DFT results

Formula	Symmetry	Case	Method	V/N [A^3/atom]	measured
CuInSe2	R3m	+2% uniaxial strain along [11-20]	PBEsol	24.1	unstrained CuInSe2 (I-42d): volume = 24.26 Å³/atom (diffraction)
SrTiZn4Sb4	P2/m	-	PBEsol	22.3	-
ordered Zr0.25Ti0.75Si	No. 6	at 4 GPa	r2SCAN	15.2	-
TiSiC2	No. 186	-1.6% strain applied along the [0001] axis	PBEsol	11.5	-